DFT results

When hexagonal ZrRuSi [P-62m] is calculated with PBE, the mean density of states in a window of roughly ±0.4 eV centred on E_F is 0.477 states/eV per atom.

We ran vdW-DF-cx on hexagonal CaZn3Cu2 [P6/mmm] and found that its mean density of states in a window of roughly ±0.4 eV centred on E_F is 0.424 states/eV per atom.

When TaMoS2Se2 [P3m1] is calculated with LDA (remark: doubtful), the mean density of states in a window of roughly ±0.4 eV centred on E_F is 0.355 states/eV per atom.

We ran BLYP on the Nb_Zr defect in hexagonal Zr3Ti2Si3 [P6_3/mcm] (1 in 12) and found that its mean density of states in a window of roughly ±0.4 eV centred on E_F is 0.647 states/eV per atom.

We ran LDA on the Re_i^0 defect in tetragonal Re3MoO12 [P4/mmm] (32-atom cell) (remark: doubtful) and found that its mean density of states in a window of roughly ±0.4 eV centred on E_F is 0.248 states/eV per atom.

We ran WC on a neutral Ni-on-Si antisite in Co3NiSi8 [Pm-3m] (24-atom cell) and found that its mean density of states in a window of roughly ±0.4 eV centred on E_F is 0.395 states/eV per atom.

When the Bi_Te defect (next to 3 W) in trigonal WHfS2Te2 [P3m1] (1 in 8) is calculated with LDA, the mean density of states in a window of roughly ±0.4 eV centred on E_F is 0.577 states/eV per atom.

We ran PBE on Pt6SiGe2 [P-6] and found that its mean density of states in a window of roughly ±0.4 eV centred on E_F is 0.210 states/eV per atom.

When cubic CsBiO3 [Pm-3m] is calculated with revPBE, the mean density of states in a window of roughly ±0.4 eV centred on E_F is 0.617 states/eV per atom.

When tetragonal Mo2CuAl5 [P4/mmm] is calculated with PBEsol, the mean density of states in a window of roughly ±0.4 eV centred on E_F is 0.199 states/eV per atom.

When the V_O^0 defect (next to 2 Ta) in tetragonal Ba2LaCu2TaO8 [P4/mmm] (28-atom cell) is calculated with r2SCAN, the mean density of states in a window of roughly ±0.4 eV centred on E_F is 0.141 states/eV per atom.

We ran optB88-vdW on trigonal TaWMo2S8 [P3m1] and found that its mean density of states in a window of roughly ±0.4 eV centred on E_F is 0.186 states/eV per atom.

We ran PBE on the Al_Si defect in cubic MoCoSi [F-43m] (12.5% Al) (remark: doubtful: the average over energy may be far from the value at the Fermi level itself, and can even change the other way) and found that its mean density of states in a window of roughly ±0.4 eV centred on E_F is 0.978 states/eV per atom and its spin polarization near the Fermi level is 29.38 %.

When cubic La3Pt3Bi4 [I-43d] is calculated with optB88-vdW, the mean density of states in a window of roughly ±0.4 eV centred on E_F is 0.768 states/eV per atom.

We ran MS2 on W substituting for Mo in Mo2GaC MAX phase [P63/mmc] (25% W) and found that its mean density of states in a window of roughly ±0.4 eV centred on E_F is 0.575 states/eV per atom.

We ran PBE on tetragonal Li2Mg [I4/mmm] and found that its mean density of states in a window of roughly ±0.4 eV centred on E_F is 0.480 states/eV per atom, its unscreened plasma energy averaged over polarisation directions is 6.919 eV, its intraband plasma frequency ω_p (E ∥ ab) is 7.070 eV, its ħω_p,c is 6.608 eV, its direction-averaged ρλ is 9.223 10⁻¹⁶ Ω m² and its ab-plane ρ × λ is 8.854 10⁻¹⁶ Ω m².

We ran LDA on P substituting for Se (next to 3 Pt) in HfPtSe4 [P-3m1] (1 in 16) and found that its mean density of states in a window of roughly ±0.4 eV centred on E_F is 0.234 states/eV per atom.

We ran r2SCAN on monoclinic PtNiSi2 [Pm] and found that its mean density of states in a window of roughly ±0.4 eV centred on E_F is 0.258 states/eV per atom.

When the O_N defect (site 3 of 3) in rhombohedral Hf2Zr3N5 [R-3m] (20% O) is calculated with optB88-vdW, the mean density of states in a window of roughly ±0.4 eV centred on E_F is 0.345 states/eV per atom.

We ran PBE on AlCu [R-3m] and found that its mean density of states in a window of roughly ±0.4 eV centred on E_F is 0.344 states/eV per atom.

We ran PBE on orthorhombic Ta2NbN3 [Pmc2_1] and found that its mean density of states in a window of roughly ±0.4 eV centred on E_F is 0.124 states/eV per atom.

We ran PBE on L10 FePt [P4/mmm] (under +1.6% of biaxial strain in the (001) plane) and found that its mean density of states in a window of roughly ±0.4 eV centred on E_F is 0.785 states/eV per atom, its spin polarization near the Fermi level is -49.84 % and its highest spin moment of any atom is 3.001 Bohr magnetons. Experiment gives FePt (P4/mmm) an ordered moment of 2.8 μB (for Fe, by neutron diffraction, on a bulk sample).

We ran WC on monoclinic IrNi2Pt2Al5 [Cm] and found that its mean density of states in a window of roughly ±0.4 eV centred on E_F is 0.361 states/eV per atom.

When Ge substituting for Ga in Hf5Ga3 [P63/mcm] (16.7% Ge) is calculated with r2SCAN, the mean density of states in a window of roughly ±0.4 eV centred on E_F is 0.563 states/eV per atom.